DFT-r2SCAN gives lanthanum chloride (P6_3/m) (on the lattice of LaBr3) a mean nearest-neighbor separation of 3.008 Å and a mean distance between the chlorine site and the 11 closest atoms of 3.449 Å.
PBE+D4 gives Ga3AlPAs3 (R3m) (+2% biaxial strain in the (0001) plane, other dimensions held) an average electron effective mass of 0.05 m_e.
DFT (LDA) predicts that B1 zinc oxide has a calculated VBM–CBM gap of 1.10 eV. In experiments on ZnO (P63mc), the band gap is 3.2 eV (300 K).
HSE06@PBE gives ordered CdSe0.25Te0.75 (Pm) a calculated minimum direct band gap of 1.216 eV.
optB86b-vdW gives a two-dimensional crystal of HfZrS2Se2 (+1% biaxial strain in its plane) an electron affinity of 5.27 eV.
DFT-PBE predicts that indium (Pm-3m) (remark: doubtful) has a volumetric mass density of 6.410 g/cm^3, a mean nearest-neighbor separation of 3.098 Å and a mean distance between the indium site and the 6 closest atoms of 3.098 Å. In the lab, In (A6, I4/mmm) shows a density of 7.31 g/cm³ (298 K).
DFT (LDA) predicts that NiRu (P4/mmm) has a mean atomic volume of 11.7 Å³/atom.
DFT-PBEsol predicts that Y4Sc3InN8 (P2/m) (-2% uniaxial strain along [001]) has a ΔE vs. the undeformed cell of 5.411 meV/atom and a uniaxial normal stress (compression negative) of -6.537 GPa.
revPBE gives In6AlN5As2 (R3m) a mean atomic volume of 19.2 Å³/atom.
EAM (force field) predicts that Fe3Co3PtNi5 (Pm) (-1.2% uniaxial strain along [001]) has a ΔE vs. the undeformed cell of 0.508 meV/atom and a uniaxial normal stress (compression negative) of -1.151 GPa.
CHGNet 0.3.0 (machine-learned potential) gives CsAgO (I4/mmm) (+1.5% uniaxial strain along [100]) a mean atomic volume of 28.4 Å³/atom. As measured, unstrained CsAgO (I4/mmm) has a volume of 26.96 Å³/atom (diffraction).
DFT-r2SCAN predicts that H2ZnSO5 (P-1) (-1.2% biaxial strain in the (100) plane) has a mean atomic volume of 9.6 Å³/atom. As measured, unstrained H2ZnSO5 (C2/c) has a volume of 9.83 Å³/atom (diffraction).